Simulation summary

## orthorhombic CoMn₂Nb₃Si₃ (Amm2, no. 38)
GGA-PBE results
lattice constant a: 3.600 Å
lattice constant b: 11.01 Å
lattice constant c: 6.298 Å

## tetragonal WSnO₅ (I4mm, no. 107)
DFT-LDA results
remark: doubtful
hole mass (harmonic mean over directions): 1.478 m_e

## trigonal CrHfN₂ (P3̄m1, no. 164)
HSE results
magnetic moment: 0.58 μB/atom

## orthorhombic SnZnPAs (Pmm2, no. 25), under uniaxial strain of -0.5% in the [010] direction
revPBE+D3(BJ) results
energy relative to the unstrained cell: 0.188 meV/atom
uniaxial stress, positive in tension: -0.499 GPa

## triclinic V₄BiLiO₁₂ (P1̄, no. 2)
r²SCAN results
remark: doubtful
electron effective mass: 2.46 m_e

## tetragonal ZnMnCs₂F₆ (P4/mmm, no. 123)
PBE+U results
volume: 16.4 Å³/atom

## V2RuNiSi2 (R3m)
GGA-PBEsol results
density: 6.214 g/cm³
mean distance to the nearest neighbour: 2.369 Å
lattice constant a: 3.908 Å
lattice constant c: 19.26 Å
mean distance from the Ru site to its 8 nearest neighbours: 2.421 Å

## hexagonal RuMnAs (P6̄2m, no. 189)
GGA-PBE results
density of states within about 0.2 eV of the Fermi level: 0.412 states/eV per atom
spin polarisation near the Fermi level: -39.86 %
largest spin moment on one atom: 4.010 μB

## Hf2ZrSe4Te2 (C2/m), +4.5% biaxial strain in the (100) plane, other dimensions held
PBE+D3(BJ) results
mean distance to the nearest neighbour: 2.730 Å
shortest distance from Se to its first shell of neighbours: 2.671 Å
longest distance from Se to its first shell of neighbours: 2.726 Å

## orthorhombic PbTiO₃ (lead(II) titanate) (Imma, no. 74)
MACE-MPA-0 (machine-learned potential) results
formation energy: -2.43 eV/atom
experiment: PbTiO3 (P4mm): formation enthalpy = -1191 kJ/mol (single crystal, 298 K, Knudsen effusion mass spectrometry with DSC heat capacities)

## rhombohedral PbB₂SiO₆ (R3̄, no. 148)
SevenNet-0 (machine-learned potential) results
bulk modulus: 127 GPa

## GaAlAs2 (C222), -1.5% biaxial strain in the (010) plane
PET-OMAD-S (machine-learned potential) results
energy relative to the unstrained cell: 3.233 meV/atom
mean in-plane stress, positive in tension: -1.534 GPa

## orthorhombic Ga₂SbP₂As (Imm2, no. 44)
GGA-PBEsol results
density: 4.936 g/cm³
mean distance to the nearest neighbour: 2.443 Å
lattice constant a: 3.875 Å
lattice constant b: 14.10 Å
lattice constant c: 4.902 Å
mean distance from the Sb site to its 4 nearest neighbours: 2.679 Å

## cubic AlPtMo₆ (Pm3̄, no. 200), under uniaxial strain of +0.75% in the [111] direction
MACE-MPA-0 (machine-learned potential) results
energy relative to the unstrained cell: 0.520 meV/atom
uniaxial stress, positive in tension: 1.397 GPa

## Cs2SiF6 (Fm-3m)
GGA-PBEsol results
remark: without LO-TO splitting
highest zone-center phonon: 708 cm-1
experiment: highest zone-centre phonon = 723 cm⁻¹ (powder, infrared absorption in Nujol mull)

## tetragonal Ni₂YSi₂ (I4/mmm, no. 139)
PET-MAD-S 1.6 (machine-learned potential) results
shear modulus (Hill average): 72.89 GPa
Young's modulus (Hill average): 185.0 GPa
elastic constant C11: 234.0 GPa
elastic constant C12: 57.81 GPa
elastic constant C13: 102.8 GPa
elastic constant C33: 205.5 GPa

## orthorhombic FeMgF₄ (Cmmm, no. 65)
GGA-PBEsol results
formation energy: -2.65 eV/atom

## CrNbO4 (I-4m2)
r²SCAN results
lattice constant a: 3.899 Å
lattice constant c: 9.467 Å
density: 4.820 g/cm³
mean distance to the nearest neighbour: 1.979 Å
shortest distance from O to its first shell of neighbours: 1.973 Å
longest distance from O to its first shell of neighbours: 2.003 Å

## rhombohedral ZrSi₃O₈ (R3m, no. 160)
GGA-PBEsol results
theoretical smallest direct gap: 4.638 eV

## WMoS4 (P-6m2), -3% biaxial strain in the (0001) plane
HSE06@PBE results
theoretical smallest direct gap: 2.666 eV
experiment: unstrained Mo0.5W0.5S2 (alloy, 2H, P63/mmc): smallest direct gap = 1.94 eV (80 K, reflectance spectroscopy)

## tetragonal FeMn₂CSn (P4/mmm, no. 123)
revTPSS results
volume: 11.3 Å³/atom

## 4H-carborundum, +1% biaxial strain parallel to (101̄0)
PBE+D3(BJ) results
energy relative to the unstrained cell: 3.551 meV/atom
mean in-plane stress, positive in tension: 5.345 GPa

## monoclinic TiSi₃O₈ (C2/m, no. 12), at the lattice parameters of GeSi₃O₈
r²SCAN results
remark: doubtful
electron effective mass: 2.39 m_e

## InGaAl2P4 (P3m1)
GGA-PBEsol results
remark: without LO-TO splitting
highest zone-center phonon: 440 cm-1

## rhombohedral ScCl₃ (scandium trichloride) (R3̄, no. 148)
PBE+D3(BJ) results
remark: doubtful
hole mass (harmonic mean over directions): 1.704 m_e

## cubic Hg₃Ba (Pm3̄m, no. 221)
PET-OMAD-S (machine-learned potential) results
formation energy: -0.38 eV/atom

## orthorhombic SnSi₅ (Imm2, no. 44), pressurized to 1.5 GPa
BLYP results
lowest optical phonon at the zone centre (negative if imaginary): 97.06 cm⁻¹

## trigonal Ga₂In₆Se₅S₃ (P3m1, no. 156), under uniaxial strain of +1.5% in the [11̄00] direction
PBE+D3(BJ) results
mean transverse strain: -0.401 %

## cubic Fe₃O₄ (triiron tetraoxide) (Fd3̄m, no. 227), pressurized to 8 GPa
WC results
magnetic moment: 0.57 μB/atom
experiment: Fe3O4 (spinel, Fd-3m) at ambient pressure: saturation moment per atom = 0.6 μB (from saturation magnetisation)

## tetragonal GeHfO₂S (P4/mmm, no. 123)
HSE06@PBE results
theoretical band gap: 1.65 eV

## YGaAlN3 (Cm), +1.5% uniaxial strain along [001]
PET-MAD-S 1.6+D3(BJ) (machine-learned potential) results
energy relative to the unstrained cell: 1.895 meV/atom
uniaxial stress, positive in tension: 3.155 GPa

## YSc3Al3N7 (R3m), +3.6% biaxial strain in the (0001) plane
PET-MAD-S 1.6 (machine-learned potential) results
volume: 11.1 Å³/atom